DFT results

vdW-DF2 gives manganese(II) metasilicate clinopyroxene a spin magnetic moment of Mn of 4.08 μB.
r2SCAN with its own U and V predicts that crednerite (CuMnO₂) (on the r2SCAN+U structure) has a spin magnetic moment of Mn of 3.55 μB. Measurements on it find an ordered moment of 3.03 μB (for Mn, roughly, at 4 K, by neutron diffraction, on a powder).